First-principles data

When K2SnI6 (space group P4/mnc) is calculated with GGA-PBE, the formation energy from the elements is -0.97 eV atom⁻¹. We ran PBE+D3 on RbAsF6 (space group R-3, #148) (uniaxial [0001] strain of -1.6%) (remark: doubtful: this method may have relaxed the cell to another structure than the given one) and found that its electron band mass is 1.08 m₀. When GeBi2Sb2Te7 (space group P-3m1) is calculated with rev-vdW-DF2, the formation energy from the elements is -0.16 eV atom⁻¹. We ran PET-OMat-S (machine-learned potential) on ordered HgSe0.5Te0.5 (space group R3m, #160) and found that its C44 is 12.42 GPa, its Poisson's ratio ν_H in the Hill approximation is 0.329, its longitudinal acoustic velocity (polycrystalline average) is 2.722 km/s, its polycrystalline transverse sound velocity is 1.376 km/s and its Debye characteristic temperature from elastic data is 141.9 K. When the gallium nitride GaN (space group Fmm2, #42) (P = 1.5 GPa) is calculated with rVV10, the atomic volume is 13.6 A^3/atom. As measured, GaN (P63mc) at ambient pressure has a volume of 11.52 Å³/atom (diffraction). We ran r²SCAN+D3(BJ) on ordered Hg0.5Zn0.5Se (space group P-4m2, #115) and found that its mass density is 6.888 g cm⁻³, its average nearest-neighbour interatomic distance is 2.506 Å, its a is 4.136 Å, its c is 5.975 Å and its shortest interatomic distance involving Hg is 2.651 Å. We ran PET-OMat-S (machine-learned potential) on zinc blende InN (uniaxial [111] strain of +1%) (remark: without LO-TO splitting) and found that its highest-frequency Γ mode without LO–TO splitting is 431 1/cm. When InN (F-43m) is measured, the highest zone-centre phonon is 457 cm⁻¹ (film, Raman scattering). When the lithium manganese nickel oxide Li4Mn3NiO8 (space group R-3m, #166) is calculated with PET-OMat-S (machine-learned potential) (remark: not the ground state; without LO-TO splitting), the highest-frequency Γ mode without LO–TO splitting is 554 1/cm. When the lanthanum manganese silicide LaMn2Si2 (space group I4/mmm, #139) (-3% (001) biaxial strain) is calculated with PET-OMat-S (machine-learned potential), the atomic volume is 16.7 A^3/atom. In the lab, unstrained LaMn2Si2 (I4/mmm) shows a volume of 18.03 Å³/atom (diffraction). We ran GGA-PBE on ordered Sc1.5Ga0.5YN3 (space group R3, #146) and found that its atomic volume is 14.6 A^3/atom. We ran GW (G0W0 from PBEsol) on ordered GeS0.5Se0.25Te0.25 (space group Pm, #6) (+1% (001) biaxial strain) and found that its computed direct gap E_g,dir is 1.025 eV. When the barium aluminum germanide BaAlGe (space group P-6m2, #187) (+2.25% (0001) biaxial strain) is calculated with GGA-PBE, the strain along the (0001) plane normal is -1.292 %. We ran AM05 on the indium gallium antimonide In2GaSb3 (space group Imm2, #44) (uniaxial [100] strain of +3.6%) (remark: doubtful: the gap is so narrow that the bands may be crossed or inverted) and found that its computed energy gap is 0.06 eV. We ran rev-vdW-DF2 on the lithium scandium fluoride LiScF4 (space group R-3m, #166) (remark: doubtful: it includes the strain energy of another functional's geometry) and found that its formation energy from the elements is -3.60 eV atom⁻¹. We ran GW (G0W0 from PBE) on the lutetium tantalum oxide LuTaO4 (space group P-4m2, #115) (P = 4.5 GPa) (remark: doubtful: the step to a band edge, which was taken from another method's bands, may not hold here) and found that its computed energy gap is 2.15 eV. We ran GGA-PBEsol on Hg2Zn2S3Se (space group P3m1) (remark: doubtful: the gap is so narrow that the bands may be inverted) and found that its direction-averaged hole mass m_h (harmonic mean) is 0.113 m₀. When ordered Hf0.5Zr0.5O2 (space group P-4m2, #115) (-1% (001) biaxial strain) is calculated with WC, the strain energy is 4.274 meV/atom and the avg. in-plane stress (+ = tension) is -6.103 GPa. We ran CHGNet 0.3.0 (machine-learned potential) on 2H-SiC (space group P63mc, #186) ([1-100]–[0001] shear strain: +2.25%) and found that its strain energy is 0.754 meV/atom and its shear stress σ_s is 1.094 GPa. When rock salt GeSe (space group Fm-3m, #225) is calculated with GGA-PBEsol, the formation energy from the elements is -0.24 eV atom⁻¹. Measurements on GeSe (Pnma) find a formation enthalpy of -50.3 kJ/mol (298.15 K, fluorine combustion calorimetry). When the copper cadmium nitride Cu2Cd2N (space group P4/mmm, #123) (P = 3 GPa) is calculated with r²SCAN, the density of electronic states g(E) within roughly 0.2 eV on either side of the Fermi level is 0.345 states/eV per atom. When a nanosheet of hafnium vanadium sulfide HfVS4 is calculated with HSE, the computed energy gap is 0.00 eV. When the gallium indium oxide GaInO3 (space group Cm, #8) is calculated with GGA-PBEsol, the direction-averaged hole mass m_h (harmonic mean) is 1.880 m₀. We ran GGA-PBEsol on the Zr-Ni compound Zr2Ni (space group I4/mcm, #140) (P = 2 GPa) (remark: without LO-TO splitting) and found that its highest-frequency Γ mode without LO–TO splitting is 234 1/cm. When the niobium tungsten titanium oxide NbWTi2O8 (space group P2/m, #10) (-2% (010) biaxial strain) is calculated with GGA-PBEsol, the a is 4.657 Å, the cell parameter along the b axis is 2.946 Å, the c is 9.319 Å, the mass density is 6.504 g cm⁻³, the average nearest-neighbour interatomic distance is 1.948 Å and the min. O–1NN distance is 1.937 Å. When La2YScO6 (space group Pm) is calculated with r²SCAN (remark: doubtful: it includes the strain energy of another functional's geometry), the formation energy from the elements is -3.75 eV atom⁻¹. We ran GGA-PBE on Ga3Sb3N4As2 (space group Cm) and found that its average distance from the Sb site to its first coordination shell is 2.322 Å. We ran GGA-PBEsol on Na4Au2CTe (space group Amm2, #38) (at the lattice parameters of Na4Au2CSe) and found that its average nearest-neighbour interatomic distance is 2.482 Å and its average Te-site bond length (6 nearest neighbors) is 2.816 Å. We ran PET-OMAD-S (machine-learned potential) on rock salt TaC (-1.6% (001) biaxial strain) and found that its strain energy is 13.68 meV/atom and its avg. in-plane stress (+ = tension) is -12.97 GPa. We ran GGA-PBEsol on ScAlPAs (space group Cc, #9) and found that its atomic volume is 23.9 A^3/atom. When ordered CdSe0.5Te0.5 (space group P2, #3) is calculated with GGA-PBEsol, the mass density is 6.537 g cm⁻³, the average nearest-neighbour interatomic distance is 2.699 Å, the a is 7.546 Å, the cell parameter along the b axis is 4.351 Å, the c is 10.01 Å and the lattice angle β of the conventional cell is 90.04 °. We ran GGA-PBE on the Ti-Hf-Nb-Ru compound TiHfNb3Ru5 (space group Pm, #6) and found that its density of electronic states g(E) within roughly 0.2 eV on either side of the Fermi level is 0.685 states/eV per atom. We ran GGA-PBE on anti-NiAs-type NbN (under biaxial strain of +1% in the (0001) plane, other dimensions fixed) and found that its computed energy gap is 0.00 eV. Measurements on unstrained NbN (phase not stated) find a band gap of 0 eV (a metal, no gap).